Benchmark for LaRhO3 (Pnma)

Band gap
- calculated, LDA: 0.57 eV
- calculated, DD-r2SCANH with spin-orbit coupling: 1.74 eV
- calculated, PBEsol with ACBN0's U's, on the r2SCAN structure: 0.99 eV
- calculated, PBE0: 2.91 eV
- calculated, rVV10: 0.56 eV
- calculated, G0W0 from HSE06, on the r2SCAN structure: 2.46 eV
- calculated, PBEsol: 0.55 eV
- calculated, rev-vdW-DF2: 0.58 eV
- calculated, r2SCANh: 1.73 eV
- calculated, DD-r2SCANH with spin-orbit coupling, on the r2SCAN structure: 1.74 eV
- calculated, GW (G0W0 from r2SCAN): 1.61 eV
- calculated, PBE: 0.54 eV
- calculated, PBE+D3: 0.57 eV
- calculated, HSE06: 2.14 eV
- expt.: 1.6 eV (perovskite, approximate value)
- expt.: 1.35 eV

Volume
- calculated, r2SCAN+D3: 12.42 Å³/atom
- calculated, optB86b-vdW: 12.52 Å³/atom
- calculated, PBE0: 12.37 Å³/atom
- calculated, r2SCAN+rVV10: 12.41 Å³/atom
- calculated, BEEF-vdW: 13.02 Å³/atom
- calculated, PBE: 12.78 Å³/atom
- calculated, HSE06: 12.36 Å³/atom
- calculated, BLYP: 13.35 Å³/atom
- calculated, revPBE: 13.03 Å³/atom
- calculated, r2SCANh: 12.42 Å³/atom
- calculated, LDA: 11.94 Å³/atom
- calculated, r²SCAN: 12.54 Å³/atom
- calculated, PBEsol: 12.26 Å³/atom
- calculated, SCAN: 12.46 Å³/atom
- expt.: 12.43 Å³/atom (294 K, diffraction)

Lattice thermal conductivity at 300 K
- calculated, Boltzmann equation in r2SCAN: 6.14 W/(m K)
- calculated, r²SCAN: 6.2 W/(m K)
- calculated, Boltzmann equation in the hybrid HSE06, by the Boltzmann equation in HSE06: 6.26 W/(m K)
- expt.: 1.5 W/(m K) (thermal conductivity, GdFeO3 type, polycrystal, 300 K)

Density
- calculated, r2SCANh: 7.75 g/cm³
- calculated, PBE: 7.53 g/cm³
- calculated, HSE06: 7.79 g/cm³
- calculated, r2SCAN+rVV10: 7.75 g/cm³
- calculated, r²SCAN: 7.68 g/cm³
- calculated, LDA: 8.048 g/cm³
- calculated, PBEsol: 7.85 g/cm³
- expt.: 7.866 g/cm³ (perovskite, from unit-cell volume)